DFT results

Crystal  Space group  Case  Functional  Result  lab value
rock-salt TiC  Fm-3m  Na substituting for Ti, 1 in 16  r2SCAN  a 4.350 Å; average distance from the dopant site to its 6 nearest neighbors 2.287 Å; relative change in volume per atom 1.571 %  -
AlInS3  P63/mmc, No. 194  -  r2SCAN  a 3.939 Å; lattice parameter c 15.34 Å  -
SnSrS3  R-3, No. 148  -  r2SCAN  a 6.809 Å; lattice parameter c 19.43 Å; mass per unit volume 3.863 g/cm3; average nearest-neighbor distance ⟨dNN⟩ 2.636 Å; shortest nearest-neighbor distance 2.568 Å  -
Pt2Ti2Se5Te3  P3m1, No. 156  antimony replacing tellurium (site 2 of 3), sublattice concentration 1/9  rVV10  a 3.844 Å; lattice parameter c 22.82 Å; average distance from the dopant site to its 3 nearest neighbors 2.674 Å; relative change in volume per atom -0.368 %  -
AgBaO2  P4/mmm, No. 123  calcium replacing barium, 12.5% Ca doping  r2SCAN  a 4.258 Å; lattice parameter c 3.599 Å; average distance from the dopant site to its 8 nearest neighbors 2.632 Å; relative change in volume per atom -2.484 %  -
PbRu2ZrO6  R3  -  r2SCAN  a 5.488 Å; lattice parameter c 14.06 Å  -
Mg2TeCl2  R-3m, No. 166  antimony replacing tellurium, 25% Sb doping  r²SCAN+D3(BJ)  a 3.854 Å; lattice parameter c 27.73 Å; average distance from the dopant site to its 6 nearest neighbors 2.871 Å; relative change in volume per atom -0.930 %  -
boron nitride (BN)  P-6m2, No. 187  -  r²SCAN+rVV10  a 2.500 Å; mass per unit volume 2.340 g/cm3; average nearest-neighbor distance ⟨dNN⟩ 1.444 Å; average nearest-neighbor distance around B (CN = 3) 1.444 Å  a = 2.504, c = 6.674 Å (α-BN, graphite type); BN (cubic (borazon), F-43m): density 3.45 g/cm³ (single crystal)
PdLuSi  Fdd2, No. 43  -  r2SCAN  a 5.680 Å; cell parameter along the b axis 5.681 Å; lattice parameter c 14.30 Å; mass per unit volume 8.908 g/cm3; average nearest-neighbor distance ⟨dNN⟩ 2.587 Å; average nearest-neighbor distance around Pd (CN = 3) 2.352 Å  -
Nb2Mo3N5  P-6m2  -  r2SCAN  a 2.905 Å; lattice parameter c 14.21 Å  -
SnTlFe2O6  R3, No. 146  arsenic replacing tin, sublattice concentration 1/4  r2SCAN  a 5.342 Å; lattice parameter c 14.32 Å; average distance from the dopant site to its 6 nearest neighbors 1.869 Å; relative change in volume per atom 0.228 %  -
θ-aluminum(III) oxide  -  -  r2SCAN  a 11.80 Å; cell parameter along the b axis 2.908 Å; lattice parameter c 5.619 Å  a = 11.854, b = 2.904, c = 5.622 Å (neutron powder diffraction, on the paper's own axes)
Ga3FeSc4  P4/mmm, No. 123  -  r2SCAN  a 3.236 Å; lattice parameter c 13.50 Å; mass per unit volume 5.226 g/cm3; average nearest-neighbor distance ⟨dNN⟩ 2.821 Å; average nearest-neighbor distance around Ga (CN = 14) 3.067 Å  -
B4PAs2Sb  R3m, No. 160  silicon replacing boron (next to 4 As), sublattice concentration 1/16  r2SCAN  a 3.467 Å; lattice parameter c 33.82 Å; average distance from the dopant site to its 4 nearest neighbors 2.282 Å; relative change in volume per atom 2.916 %  -
BaSr2O3  Immm  -  HSE06  a 3.721 Å; cell parameter along the b axis 5.293 Å; lattice parameter c 11.24 Å; mass per unit volume 5.406 g/cm3; average nearest-neighbor distance ⟨dNN⟩ 2.575 Å; shortest nearest-neighbor distance 2.539 Å  -
In4Pd5Pt4  P-1, No. 2  gallium replacing indium, sublattice concentration 1/8  r2SCAN  a 4.088 Å; cell parameter along the b axis 7.470 Å; lattice parameter c 7.485 Å; average distance from the dopant site to its 12 nearest neighbors 2.834 Å; relative change in volume per atom -1.033 %  -